Computed values

| Crystal | Space group | Case | Functional | Calculated E_gap [eV] | measured |
|---|---|---|---|---|---|
| CaNi2 | P63/mmc | - | DFT-PBEsol | 0.00 | CaNi2 (Fd-3m): band gap 0 eV (a metal, no gap) |
| FeCo5 | P4/mmm | - | vdW-DF-C09 | 0.00 | - |
| Pb₃Sn₂S₅ | C2/m | - | DFT-HSE06 | 0.26 | - |
| Sc₃AuGa₂ | P4/mmm | (110) surface, 4.8-Å-thick slab | SOGGA | 0.00 | - |
| Os4Sb4TeS3 | P1 | - | DFT-r2SCAN | 1.12 | - |
| WRh₃ | Pmmn | (001) surface, 14.2-Å-thick slab | vdW-DF-cx | 0.00 | - |
| EuPd₃ | - | (111) slab, approximately 7 Å thick, with La on the outermost Eu sites | HSE03 | 0.00 | - |
| Mg₇Sn | I4/mmm | (100) surface, 6.7-Å-thick slab | DFT-HSE06 | 0.00 | - |
| AgZn2AlSe4 | I-42m | (100) surface, 11.5 Å film | DFT-PBEsol | 1.09 | - |
| NiCu | Pnma | (100) surface, 3.5-Å-thick slab | HSEsol | 0.00 | - |
| HfWS₄ | P2₁ | (100) surface, 16.9-Å-thick slab | DFT-r2SCAN | 0.00 | - |
| AlCu | P21/m | - | DFT (LDA) | 0.00 | AlCu (body-centered orthorhombic): band gap 0 eV (metallic, no gap) |
| CaFeNiSi₂ | I4̄m2 | (100) surface, 9.7-Å-thick slab | WC | 0.00 | - |
| Ga₃NP₂ | I4̄m2 | (100) surface, 5.5-Å-thick slab | DFT-HSE06 | 1.02 | - |
| Ga₄AlAs₅ | I4̄ | - | DFT-HSE06 | 1.59 | Al0.2Ga0.8As (alloy, F-43m): band gap 1.76 eV (film, low temperature, -400 mV bias, photocurrent onset) |
| Mg₂Pb₂SnS₅ | R3̄m | (112̄0) surface, 3.9-Å-thick slab | DFT-PBEsol | 2.10 | - |